Calculations on In3SbS2Se4 in Cm, No. 8 (+0.5% uniaxial strain along [100]) with PET-MAD-S 1.6+D3(BJ) (machine-learned potential) yield an atomic volume of 25.4 Å^3/atom.

With MACE-MPA-0+D3(BJ) (machine-learned potential), we obtain for Sr2Ta2O7 in Fd-3m, No. 227 an atomic volume of 13.9 Å^3/atom. In experiments on Sr2Ta2O7 (Cmc21), the volume is 13.84 Å³/atom (diffraction).

With DFT (PBEsol), we obtain for ordered Hf0.75Zr0.25N in C2/m, No. 12 (+2% uniaxial strain along [001]) an atomic volume of 11.5 Å^3/atom.

With rigid-ion Morse (force field), we obtain for ordered Ge0.5Si0.5O2 in F-43m, No. 216 an atomic volume of 18.9 Å^3/atom.

Calculations on Ba2LaAg3O6 in P4/mmm, No. 123 with SevenNet-0 (machine-learned potential) yield an atomic volume of 18.4 Å^3/atom.

Calculations on PtPdTe4 in P21/c (-1.2% uniaxial strain along [001]) with PET-OMAD-S (machine-learned potential) yield an atomic volume of 23.8 Å^3/atom.

With SevenNet-0 (machine-learned potential), we obtain for MgNiTe4 in P21/c, No. 14 an atomic volume of 25.4 Å^3/atom.

Calculations on MoReS4 in P-6m2, No. 187 (at 1 GPa) with PBE+D3(BJ) yield an atomic volume of 16.7 Å^3/atom.